crystal & symmetry & system & experiment & theory & remark & result \\
\hline
AcCo$_2$Si$_2$ & I4/mmm & - & - & DFT (r2SCAN) & the magnetic order is undecided & largest site-resolved magnetic moment 0.73 Bohr magnetons; energy change from FM to the most stable non-FM ordering -3 meV per magnetic atom \\
Pd$_6$B & C2/c & temperature: 300 & - & Boltzmann equation in r2SCAN & without scattering by electrons; metallic, and in good metals electrons carry most of the heat; the lattice part leaves out scattering by electrons, so may be too high & isotropic average of the lattice thermal conductivity tensor at 300 K (Boltzmann transport, r2SCAN meta-GGA) 3.55 W m⁻¹ K⁻¹; smallest eigenvalue of the κ$_L$ tensor at 300 K (r2SCAN-BTE) 3.46 W m⁻¹ K⁻¹; r2SCAN Boltzmann-transport lattice thermal conductivity anisotropy (highest/lowest direction) at 300 K 1.07 \\
RbKAgBi & Ama2 & - & - & r2SCAN+rVV10 & - & net spin moment 0.00 Bohr magnetons per atom \\
(0001) 2H-tin disulfide surface & - & - & SnS2 (P-3m1): ionisation energy 6.44 eV (single crystal, 300 K, slight surface contamination, possible band bending, XPS) & r2SCAN+rVV10 & - & E$_{vac}$ − E$_{VBM}$ 7.08 eV \\
NiCoAlO$_4$ & I-42d & - & - & DFT (r2SCAN) & - & calculated density 5.35 g cm⁻³; formation energy with respect to competing phases 41 meV per atom; E$_{coh}$ 5.44 eV atom⁻¹ \\
Al(C$_2$N$_3$)(CN$_2$) & Pmma & - & - & r2SCAN+rVV10 & - & calculated density 1.39 g cm⁻³; formation energy with respect to competing phases 290 meV per atom; E$_{coh}$ 5.75 eV atom⁻¹ \\
AgGa2As & P4/mmm & - & - & r2SCAN+rVV10 & - & volume per atom 18.2 A^3/atom \\
Sn$_2$VO$_6$ & P2$_1$/c & - & - & r2SCAN+U+rVV10 & - & ΔE$_f$ -2.13 eV atom⁻¹ \\
CaPtO$_2$ & P4/mbm & - & - & DFT (r2SCAN) & - & volume per atom 13.6 A^3/atom \\
Au$_2$Sn$_2$O$_3$ & P-1 & - & - & r2SCAN+rVV10 & - & calculated density 10.93 g cm⁻³; formation energy with respect to competing phases 52 meV per atom; E$_{coh}$ 4.52 eV atom⁻¹; DOS(E$_F$) 0.14 per eV per atom \\
B$_2$N$_2$Se & P1 & - & - & DFT (r2SCAN) & - & calculated density 2.34 g cm⁻³; formation energy with respect to competing phases 23 meV per atom; E$_{coh}$ 5.98 eV atom⁻¹ \\
NiZnAsBr & P3m1 & - & - & r2SCAN+rVV10 & - & calculated density 6.28 g cm⁻³; formation energy with respect to competing phases 47 meV per atom; E$_{coh}$ 3.29 eV atom⁻¹; DOS(E$_F$) 0.29 per eV per atom \\
Ba$_2$Sm$_2$ZnNiMnFeO$_{10}$ & P-4m2 & - & - & a study of an altermagnet's splitting in HSE06 (with r2SCAN's k-mesh correction) & from a coarse k-mesh & average altermagnetic splitting ⟨ΔE⟩ from HSE06 0.062 eV \\
(3 3 1) Ru$_2$MnAl surface & Fm-3m & - & - & DFT (r2SCAN) & - & workfunction 4.47 eV \\
MgCoAlGeO$_6$ & R-3 & - & - & DFT (r2SCAN) & - & volume per atom 9.0 A^3/atom \\
GdZn$_3$O$_4$ & P-3m1 & - & - & DFT (r2SCAN) & the magnetic order is undecided & largest site-resolved magnetic moment 6.81 Bohr magnetons; magnetic polarization J 0.00 T; spin polarization ratio at the Fermi energy (absolute value) 0.00 %; energy change from FM to the most stable non-FM ordering -3 meV per magnetic atom \\
(1 1 3) ZrIr$_4$Zn surface & P4/mmm & - & - & DFT (r2SCAN) & - & surface energy γ 2.27 J/m^2 \\
Nb$_2$WCoB$_3$ & Cmcm & - & - & DFT (r2SCAN) & - & elastic shear modulus 207 GPa; Young's modulus of elasticity 501 GPa \\
BiMoSbSe5 & P1 & - & - & r2SCAN+rVV10 & - & calculated density 6.36 g cm⁻³; formation energy with respect to competing phases 54 meV per atom; E$_{coh}$ 3.56 eV atom⁻¹ \\
FePd$_3$B & Pm-3m & - & - & DFT (r2SCAN) & - & largest site-resolved magnetic moment 3.49 Bohr magnetons; magnetic polarization J 0.00 T; spin polarization ratio at the Fermi energy (absolute value) 0.00 %; energy change from FM to the most stable non-FM ordering -24 meV per magnetic atom \\
GeWO$_5$ & P2$_1$ & - & - & r2SCAN+rVV10 & - & net spin moment 0.00 Bohr magnetons per atom \\
TiCO$_3$ & Cmmm & - & - & r2SCAN+U+rVV10 & - & ΔE$_f$ -2.14 eV atom⁻¹ \\
Sc$_3$ZrN & P4/nmm & - & - & DFT (r2SCAN) & - & ΔE$_f$ -0.82 eV atom⁻¹ \\
sodium pentasulfide & Pccn & no spin & Na2S5 (Pnma): volume 23.19 Å³/atom (diffraction) & hybrid DFT (HSE06) & - & volume per atom 25.8 A^3/atom \\
Cs7(CN)Cl6 & P1 & - & - & DFT (r2SCAN) & - & elastic shear modulus 8 GPa; Young's modulus of elasticity 21 GPa \\
Cs$_3$Au$_3$Bi$_2$ & C2/c & - & - & hybrid DFT (HSE06) & - & calculated smallest valence-to-conduction band separation at the same k-point 1.72 eV; calculated E$_g$ (with SOC) 1.50 eV \\
CuRu$_3$O$_8$ & Cmmm & - & - & r2SCAN+U, under hydrostatic pressure & - & bulk modulus K under hydrostatic loading 220 GPa \\
LiTlGe$_7$ & P-43m & start: HSE06 & - & G₀W₀@HSE06 with spin-orbit coupling & - & energy margin of the topological classification (G0W0) 0.55 eV; signed inversion gap at the G0W0 level (negative when bands are inverted) -1.07 eV; lasting inversion energy E$_{inv}$ at the G_0W_0 level -0.55 eV \\
VO & P42/mmc & - & - & r2SCAN+U & - & net spin moment 0.00 Bohr magnetons per atom \\
barium cuprate & Cmcm & - & - & hybrid DFT (HSE06) & - & volume per atom 18.0 A^3/atom \\
alpha-PbO2-type titanium dioxide & - & - & density 4.39 g/cm³ (srilankite); TiO2 (rutile, P42/mnm): cohesive energy 6.6 eV per atom & DFT (r2SCAN) & - & calculated density 4.33 g cm⁻³; E$_{coh}$ 6.77 eV atom⁻¹ \\
GeSbBr$_8$ & P-1 & - & - & r2SCAN+rVV10 & - & ΔE$_f$ -0.59 eV atom⁻¹ \\